DFT results

* MnP-type CrP [Pnma]: DFT (PBEsol) V/N 12 A^3/atom; vs lab value: volume 12.47 Å³/atom (diffraction)
* TaSi [P6$_3$/mmc]: r2SCAN meta-GGA lowest Γ-point phonon frequency excluding acoustic modes (imaginary reported as negative) 71.80 cm-1
* Ca$_2$CoO$_2$Cl$_2$ [I4/mmm]: DFT (PBEsol) V/N 15 A^3/atom
* Sn$_4$S$_3$Se$_5$ [Cm], -4.5% biaxial strain in (010), no Poisson relaxation: PET-OMAD-S+D3(BJ) (machine-learned potential) strain energy E$_s$ 35.07 meV per atom, average of the two in-plane principal stresses (tension taken as positive) -6.345 GPa
* Li$_2$TaNbO$_6$ [R3]: WC calculated E$_g$ 3.3 eV
* Pt3NiAl2 [Pmma]: DFT (PBE) V/N 14 A^3/atom
* Co$_3$NiSi$_8$ [Cmmm], -0.8% (001) biaxial strain: GFN1-xTB (tight binding) V/N 14 A^3/atom
* In3P2As [P3m1]: GFN1-xTB (tight binding) Hill shear modulus 20.97 GPa, Hill-averaged Young's modulus 56.57 GPa, elastic modulus C$_{11}$ 94.71 GPa, elastic modulus C$_{12}$ 48.37 GPa, elastic modulus C$_{13}$ 43.25 GPa, elastic modulus C$_{33}$ 101.5 GPa
* Cd$_2$SeS [P$\bar{4}$m2]: rev-vdW-DF2 V/N 28 A^3/atom
* monoclinic hafnium oxide [P2$_1$/c], at 7.5 GPa: DFT (PBEsol) cell length a 5.008 Å, lattice constant b 5.183 Å, lattice parameter c 5.125 Å, mass density 10.63 g/cm³, mean NN distance 2.055 Å, minimum first-shell distance around Hf 2.027 Å; vs lab value: HfO2 (P21/c): a = 5.117, b = 5.175, c = 5.291 Å (on the paper's own axes); HfO2 (monoclinic, baddeleyite type, P21/c) at ambient pressure: density 10.108 g/cm³ (298 K, X-ray density)
* calcite LuBO3 [R-3c], +2% biaxial strain in the (0001) plane, other dimensions held: HSE06@PBE calculated direct gap E$_g$,dir 7.092 eV
* Ga$_4$Se$_3$S [P3m1], uniaxial strain ∥ [1$\bar{1}$00]: +1%: PBE+D3(BJ) calculated E$_g$ 0.8 eV
* TaMoSe$_2$Te$_2$ [P$\bar{6}$m2]: WC (remark: doubtful: it includes the strain energy of another functional's geometry) formation enthalpy -0.5 eV atom⁻¹
* Mg$_2$CeLa [Fm$\bar{3}$m], -1% (001) biaxial strain: DFT (PBEsol) (remark: doubtful) density of states N(E) averaged over approximately E$_F$ ± 0.2 eV 2.592 states/eV per atom, spin polarization around the Fermi energy 58.22 %
* indium arsenide [Fm$\bar{3}$m], in the InSb lattice: DFT (PBEsol) mean NN distance 3.018 Å, mean distance d$_{avg}$ of the 6 nearest atoms from the As site 3.018 Å
* hafnium nitride iodide, two-dimensional structure, ε$_{biax}$ = +2% in plane: DFT (PBE) (remark: without LO-TO splitting) top zone-centre optical mode 667 cm-1
* B$_2$NP [P$\bar{6}$m2]: DFT-LDA elastic modulus C$_{44}$ 10.27 GPa, Poisson's ratio from the Hill-averaged bulk and shear moduli 0.286
* Au$_4$In$_3$Sn [Pmm2], uniaxial strain ∥ [001]: -3.6%: DFT (PBE) (remark: doubtful) strain energy E$_s$ 4.578 meV per atom
* PtCuAl [P3m1]: DFT (PBEsol) basal-plane ρλ 8.403 10⁻¹⁶ Ω m², out-of-plane (c-axis) ρλ product 7.712 10⁻¹⁶ Ω m², Poisson's ratio from the Hill-averaged bulk and shear moduli 0.344, aggregate compressional wave velocity V$_P$ 4.654 km s⁻¹, v$_t$ (polycrystal) 2.269 km s⁻¹, Debye temperature Θ$_D$ from the average sound velocity 316.1 K
* barium orthostannate [Pnma]: DFT (PBE) calculated E$_g$ 2.9 eV
* platinum: DFT (PBE) elastic modulus C$_{44}$ 75.29 GPa, Poisson's ratio from the Hill-averaged bulk and shear moduli 0.385, aggregate compressional wave velocity V$_P$ 4.069 km s⁻¹, v$_t$ (polycrystal) 1.759 km s⁻¹, Debye temperature Θ$_D$ from the average sound velocity 236.5 K; vs lab value: C44 76 GPa (fcc), Poisson's ratio 0.39 (298 K), longitudinal speed of sound 3.96 km/s (polycrystal, 293 K), transverse speed of sound 1.7 km/s, Debye temperature 220 K (298 K, calorimetric, from heat capacity)
* Li$_7$SbO$_6$ [R3], strained +1.2% in shear between [1$\bar{1}$00] and [11$\bar{2}$0]: DFT (PBEsol) mean NN distance 1.920 Å, minimum first-shell distance around O 1.848 Å, maximum distance from O to its first-shell neighbors 2.081 Å
* MoSnSi [P3212], -2% biaxial strain in the (0001) plane: DFT (PBEsol) (remark: without LO-TO splitting) top zone-centre optical mode 341 cm-1
* NbSi$_3$C$_2$Ge$_2$ [Cm]: PET-OMAD-S (machine-learned potential) V/N 14 A^3/atom
* Al$_5$P$_3$As$_2$ [I$\bar{4}$m2]: GFN1-xTB (tight binding) (remark: without LO-TO splitting) top zone-centre optical mode 420 cm-1
* ScInN$_2$ [C2/m]: DFT (PBEsol) cell length a 10.69 Å, lattice constant b 3.231 Å, lattice parameter c 9.113 Å, mass density 6.590 g/cm³, mean NN distance 2.239 Å, interaxial angle β in the conventional cell 115.5 deg
* Ag$_2$MnSiO$_5$ [P4/nmm]: PBE+U total magnetic moment per atom 0.3 μB per atom
* 4H-gold [P6$_3$/mmc], uniaxial strain ∥ [0001]: +1.5%: vdW-DF-cx ⟨v$_F$⟩ 13.04 10⁵ m/s, strain energy E$_s$ 0.736 meV per atom, σ$_{uniaxial}$ (tensile > 0) 1.361 GPa
* Zr$_2$TiMoS$_8$ [P2/m]: rev-vdW-DF2 mass density 4.034 g/cm³, mean NN distance 2.463 Å, cell length a 6.019 Å, lattice constant b 3.465 Å, lattice parameter c 11.50 Å, interaxial angle β in the conventional cell 90.22 deg
* BaSrHfZrO$_6$ [F$\bar{4}$3m]: HSE06@PBE calculated E$_g$ 5.3 eV
* stannite copper manganese tin selenide: optB86b-vdW total magnetic moment per atom 0.6 μB per atom
* Pb$_2$HfTiO$_6$ [P4mm]: DFT (PBEsol) V/N 13 A^3/atom